DFT results

| crystal | space group | system | theory | remark | result | experimental value |
|---|---|---|---|---|---|---|
| 4H-Ge | - | +3% (0001) biaxial strain | DFT-HSE06 | doubtful: the step to a band edge, which was taken from another method's bands, may not hold here | theoretical energy band gap 0.00 eV | - |
| K₂NaGaAs₂ | Ibam | -3% (001) biaxial strain | DFT-PBEsol | - | volume per atom 25.8 Å³ per atom | unstrained K2NaGaAs2 (Ibam): volume 27.31 Å³/atom (diffraction) |
| Gd₂SbO₂ | I4/mmm | lattice parameters set to Gd₂BiO₂ values | DFT-PBEsol | - | mean nearest-neighbour distance 2.506 Å; avg. NN distance at the Sb site (20 neighbors) 3.740 Å | - |
| La₄PbSb₂ | I4̄2d | +2.4% equibiaxial strain in (001), other strain components zero | DFT-PBE | doubtful: the average over energy may be far from the value at the Fermi level itself, and can even change the other way | electronic DOS in a window of about ±0.4 eV centered on the Fermi energy 0.905 states/eV per atom | - |
| ordered ScGa₀.₅Al₀.₅O₃ | P6̄m2 | - | GW (G0W0 from PBE) | - | theoretical lowest direct bandgap 5.546 eV | - |
| Sn2HfGeN4 | Cm | +3.6% shear strain between [100] and [010] | HSE06@PBE | - | theoretical lowest direct bandgap 2.314 eV | - |
| ordered Hg₀.₇₅Zn₀.₂₅Te | P4̄m2 | - | AM05 | - | bulk elastic modulus 42 GPa | - |
| Si2GeO6 | C222 | - | PBE0@PBE | - | theoretical energy band gap 7.34 eV | - |
| YNbO₄ | P4̄m2 | - | MACE-MPA-0 (machine-learned potential) | without LO-TO splitting | highest Γ-point phonon frequency 630 cm^-1 | YNbO4 (M fergusonite (monoclinic), C2/c): highest zone-centre phonon 815 cm⁻¹ (powder, Raman-active modes only, Raman spectroscopy) |
| BaSrHf2O6 | P4/mmm | at 3 GPa | HSE06@PBE | - | theoretical energy band gap 5.43 eV | - |
| CuAu-ordered GaAlN2 | P-4m2 | -1% uniaxial strain along [001] | PET-OMat-S (machine-learned potential) | without LO-TO splitting | highest Γ-point phonon frequency 672 cm^-1 | - |
| ordered Na₀.₅Li₀.₅FeF₃ | Amm2 | ε = +2% along [001], all other strain components zero | DFT-PBEsol | - | theoretical energy band gap 0.00 eV | - |
| GaScO₃ | R3̄ | +0.75% [112̄0] uniaxial strain | DFT-PBEsol | - | strain energy 0.362 meV per atom; σ_uniaxial (tensile > 0) 1.610 GPa | - |
| zinc-blende CdTe | F-43m | +1.2% uniaxial strain along [001] | rSCAN | - | lowest zone-centre optic mode frequency (negative when imaginary) 135.7 cm^-1 | - |
| GeCl₂ | - | two-dimensional structure | PBE+SOC | - | theoretical lowest direct bandgap 3.240 eV | - |
| YScGa₄N₆ | Cm | - | DFT-r2SCAN | - | minimum distance from Sc to its nearest neighbors 2.120 Å; maximum distance from Sc to its first-shell neighbors 2.137 Å | - |
| ordered Hf₀.₅Zr₀.₂₅Ti₀.₂₅N | Cmmm | P = 2 GPa | PET-MAD-S 1.6 (machine-learned potential) | - | volume per atom 11.2 Å³ per atom | - |
| HfZr₂SiS₈ | Pmm2 | - | SCAN | - | theoretical energy band gap 0.00 eV | - |
| IrCu₃Al₈ | C222 | +3% (010) biaxial strain | PET-OMAD-S (machine-learned potential) | - | volume per atom 15.2 Å³ per atom | - |
| Fe₃CoB₄ | Pm | -3% [010] uniaxial strain | DFT-PBE | - | net magnetization 0.44 Bohr magnetons per atom | - |
| ordered Sn₀.₅Si₀.₅O₂ | P2₁ | - | HSE06@PBE | - | theoretical lowest direct bandgap 4.574 eV | - |
| TiPtSSe₃ | P3m1 | - | PBE+D3(BJ) | - | volume per atom 20.1 Å³ per atom | - |
| ordered GeSe₀.₅Te₀.₅ | R3̄m | - | HSE06@PBE | - | theoretical lowest direct bandgap 0.452 eV | - |
| Be₃ZnO₄ | Amm2 | ε = +2.25% along [010], all other strain components zero | DFT-PBE | - | hole eff. mass (directional harmonic avg.) 1.317 m0; strain energy 3.341 meV per atom; σ_uniaxial (tensile > 0) 5.819 GPa | - |